Calculated properties

With MACE-MPA-0 (machine-learned potential), we obtain for Y2Re4SiGeC2 (space group Amm2) an atomic volume of 16.0 Å³ per atom.

With PBE, we obtain for Co1 Ni3 Si4 (space group Pm) (at p = 8 GPa) an a of 5.224 Å, a cell length b of 3.118 Å, a unit-cell edge length c of 5.693 Å, a theoretical density of 6.221 g/cm³ and an average nearest-neighbor distance ⟨d_NN⟩ of 2.259 Å.

With r2SCAN, we obtain for CdZnSSe (space group P3m1) an atomic volume of 24.0 Å³ per atom.

Calculations on In1 N5 Sc2 Y2 (space group R3m) with AM05 yield a calculated energy gap of 0.51 eV.

Calculations on Ti3Co2Al2 (space group C2/m) (+1.5% biaxial strain in the (001) plane, other dimensions held) with PBEsol yield an average DOS within approximately ±0.2 eV of the Fermi level of 0.927 states/eV per atom, a ΔE vs. the undeformed cell of 6.482 meV per atom and an average in-plane normal stress (+ tensile, − compressive) of 4.742 GPa.

With PBEsol, we obtain for Al2 Co2 Ti1 (space group I4mm) (uniaxial strain ∥ [100]: +1%) an atomic volume of 12.5 Å³ per atom.

Calculations on AlB3P4 (space group P-43m) (+1.5% uniaxial strain along [111]) with B3PW91 yield a calculated energy gap of 2.16 eV.

Calculations on As1 Au1 Cu2 Se4 (space group P-42m) (fixed AuCu2AsS4 cell) with PW91 yield an average DOS within approximately ±0.2 eV of the Fermi level of 0.396 states/eV per atom.

Calculations on a free-standing 2D crystal of Se2 V1 (fixed NbSe2 cell) with PBE yield a magnetic moment of 0.33 μB per atom.

Calculations on Ge8S2Se5Te (space group Pm) (+2% uniaxial strain along [100], other dimensions held) with rev-vdW-DF2 yield a calculated minimum direct band gap of 0.800 eV.

Calculations on chalcopyrite ZnGeAs2 with PET-MAD-S 1.6 (machine-learned potential) yield an atomic volume of 22.6 Å³ per atom. As measured, it has a volume of 22.40 Å³/atom (diffraction).

Calculations on N2 Ta1 V1 (space group P4/mmm) (fixed TaNbN2 cell) with PBE yield an average v_F of 4.291 10⁵ m/s.

With PBE, we obtain for Na1 O2 Tm1 (space group I41/amd) (+3% isotropic strain within the (001) plane) an ε_zz (z normal to the (001) plane) of -2.841 %.

Calculations on C3 Ta1 Zr2 (space group I4/mmm) (fixed TaZr2N3 cell) with PBEsol yield an average nearest-neighbor distance ⟨d_NN⟩ of 2.211 Å and an average nearest-neighbor distance at the 6-coordinate C site of 2.246 Å.

With PBE, we obtain for Ge1 O6 Si2 (space group C222) (-1.5% isotropic strain within the (001) plane) a first-shell O bond distance (max.) of 1.741 Å and an ε_zz (z normal to the (001) plane) of 1.831 %.

With vdW-DF-cx, we obtain for Al1 As1 Ga1 N1 (space group P3m1) an average DOS within approximately ±0.2 eV of the Fermi level of 0.136 states/eV per atom.

Calculations on Ca1 Cl2 Cs2 H2 (space group P4/mmm) with r2SCAN+D3(BJ) yield an atomic volume of 31.0 Å³ per atom.

Calculations on Al1 Ga1 O3 (space group Cm) (under uniaxial strain of +3% in the [001] direction, other dimensions fixed) with MACE-MPA-0 (machine-learned potential) yield a ΔE vs. the undeformed cell of 9.087 meV per atom and a uniaxial stress (+ tensile, − compressive) of 9.256 GPa.

With CHGNet 0.3.0 (machine-learned potential), we obtain for Heusler Co2MnGa (space group Fm-3m) an atomic volume of 11.7 Å³ per atom.

With PBEsol, we obtain for FePtNi6 (space group P4/mmm) (+2% uniaxial strain along [100]) a magnetic moment of 0.84 μB per atom.

Calculations on ordered ZnSe0.5S0.5 (space group P3m1) with r2SCAN+D3(BJ)-ATM yield an atomic volume of 20.9 Å³ per atom.

Calculations on Ag2 C1 O3 (space group P21/m) with r2SCAN yield a shortest O–X distance (X in the first shell) of 1.288 Å and a first-shell O bond distance (max.) of 1.302 Å.

With PBE+D3(BJ), we obtain for Bi1 C2 Nb1 (space group R3m) an effective mass of electrons of 0.46 m₀.

With PET-OMat-S+D3(BJ) (machine-learned potential), we obtain for Sn3Ge3N8 (space group R3) a lowest optical phonon frequency at Γ (imaginary shown as negative) of 86.50 cm-1.